## AlB2-type TaB2 (P6/mmm, No. 191)
rSCAN results
atomic volume: 9.1 Å^3/atom
measured: volume = 8.81 Å³/atom (diffraction)

## Sn2Pb2S3Se (Pmmm)
WC results
atomic volume: 25.9 Å^3/atom

## trigonal CaSiSeO6 (P312, No. 149)
HISS+SOC results
atomic volume: 10.8 Å^3/atom

## tetragonal Zr3Pd4Bi4 (I-42m, No. 121)
DFT (PBEsol) results
atomic volume: 23.7 Å^3/atom

## rhombohedral CuFe2IO6 (R3, No. 146)
hybrid DFT (HSE06) results
atomic volume: 11.7 Å^3/atom

## W2TiMoS8 (P3m1)
GFN1-xTB (tight binding) results
remark: doubtful: it relaxed to a cell whose proportions differ from the given one's by over 8%
atomic volume: 17.1 Å^3/atom

## orthorhombic LaGaO3
DFT (r2SCAN) results
atomic volume: 11.8 Å^3/atom
measured: volume = 11.78 Å³/atom (diffraction)

## Ba2LaBiO6 (R-3)
vdW-DF results
atomic volume: 18.5 Å^3/atom

## orthorhombic Ni2CuAl (Pmmm, No. 47)
MS-B86bl results
atomic volume: 11.3 Å^3/atom

## tetragonal LaScOs (P4/nmm, No. 129)
MS-B86bl results
atomic volume: 23.4 Å^3/atom

## Mg2ZnAl6 (C2/m)
DFT (r2SCAN) results
atomic volume: 18.1 Å^3/atom

## trigonal BaSi2 (P-3m1)
DFT (PBEsol) results
atomic volume: 24.4 Å^3/atom
measured: volume = 25.20 Å³/atom (diffraction)